DFT results

Ga2Ni2Sn (No. 164) was studied in SCAN+rVV10, where its heat of formation equals -0.28 eV per atom.
Within TASK, CaGeSr (No. 216) is found to have an electron effective mass of 0.51 m_0.
Within DFT-HSE06, Mg3O4V (No. 13) (under biaxial strain of -3.6% in the (100) plane) is found to have an atomic volume of 8.9 Å³ per atom.
Within B3LYP, Al2GaN2P (No. 8) ((100) in-plane biaxial strain of +2.4%, no out-of-plane cell relaxation) is found to have a calculated bandgap energy of 1.85 eV.
Within DFT-r2SCAN, FeNi3 (No. 139) is found to have an atomic volume of 10.8 Å³ per atom. When FeNi3 (Pm-3m) is measured, the volume is 11.14 Å³/atom (diffraction).
Te6TiZr2 (No. 148) was studied in vdW-DF-cx (remark: doubtful: it includes the strain energy of another functional's geometry), where its heat of formation equals -0.81 eV per atom.
As5BGa4 (No. 160) ([11-20] axis strained uniaxially by -1%) was studied in PBE0, where its calculated Eg^dir equals 1.281 eV, its E_strained − E_unstrained equals 0.893 meV per atom and its uniaxial stress (tension positive) equals -1.368 GPa.
Within DFT-HSE06, Cu3Au-type Pt3V is found to have a lowest optical-branch frequency at the BZ center (negative for an imaginary mode) of 123.3 cm^-1.
Within r²SCAN+D4, Ba2Ag (I4/mmm) is found to have a heat of formation of -0.15 eV per atom.
Within optB88-vdW, Cl6In2LaNa (No. 146) (remark: doubtful) is found to have an electron effective mass of 1.96 m_0.
Nb2Ni (No. 69) was studied in DFT-HSE06 (remark: without LO-TO splitting), where its top zone-centre optical mode equals 230 cm^-1.
Within PET-OMat-S (machine-learned potential), AgGaScSn (No. 47) is found to have a B0 of 70 GPa.
Within PET-MAD-S 1.6 (machine-learned potential), BaGa2 (No. 141) is found to have an atomic volume of 28.4 Å³ per atom.
Within DFT-r2SCAN, Cu2InPt (No. 123) is found to have a heat of formation of -0.24 eV per atom.
Within DFT-PBEsol, GaHNaP (No. 156) is found to have a B0 of 39 GPa.
chalcopyrite ZnGeAs2 (I-42d) (-3% uniaxial strain along [100]) was studied in DFT-PBEsol, where its atomic volume equals 22.1 Å³ per atom. Measurements on unstrained ZnGeAs2 (I-42d) find a volume of 22.40 Å³/atom (diffraction).
CdSnSe2 (P4/mmm) was studied in DFT-r2SCAN, where its mean density of states in a window of roughly ±0.2 eV centred on EF equals 0.162 states/eV per atom and its avg. Fermi velocity vF equals 7.632 10⁵ m/s.
CuInZr6 (No. 200) was studied in DFT-PBEsol, where its mean density of states in a window of roughly ±0.2 eV centred on EF equals 0.879 states/eV per atom, its VRH shear modulus G equals 54.23 GPa, its E_VRH equals 139.5 GPa, its single-crystal elastic constant C11 equals 209.9 GPa, its single-crystal elastic constant C12 equals 58.16 GPa and its single-crystal elastic constant C44 equals 43.21 GPa.
ordered Ga0.5Al0.5As (No. 31) was studied in DFT-PBEsol, where its lowest optical-branch frequency at the BZ center (negative for an imaginary mode) equals 58.75 cm^-1, its Tr(κL)/3 at 300 K equals 29.78 W/mK and its directionally averaged lattice thermal conductivity at 300 K without isotope scattering equals 30.13 W/mK. When Ga0.5Al0.5As (alloy, F-43m) is measured, the thermal conductivity is 11 W/(m K) (alloy).
Within PET-MAD-S 1.6 (machine-learned potential), ordered CaGe0.5Si0.5 (No. 38) is found to have an atomic volume of 24.3 Å³ per atom.
Be3Hg5S6Se2 (No. 156) was studied in DFT-PBEsol, where its atomic volume equals 21.6 Å³ per atom.
BeBr2Cl2Cu2 (No. 42) was studied in r²SCAN+D4, where its electron effective mass equals 0.33 m_0.
Within DFT (LDA), CaCu2PSi (No. 107) is found to have a mean density of states in a window of roughly ±0.2 eV centred on EF of 0.208 states/eV per atom.
Within DFT-r2SCAN, zinc-blende SiGe (F-43m) (at 3 GPa) (remark: without LO-TO splitting) is found to have a top zone-centre optical mode of 429 cm^-1. Experimentally, Si0.5Ge0.5 (diamond-type random alloy, Fd-3m) has a highest zone-centre phonon of 490 cm⁻¹ (film, 300 K, Raman scattering).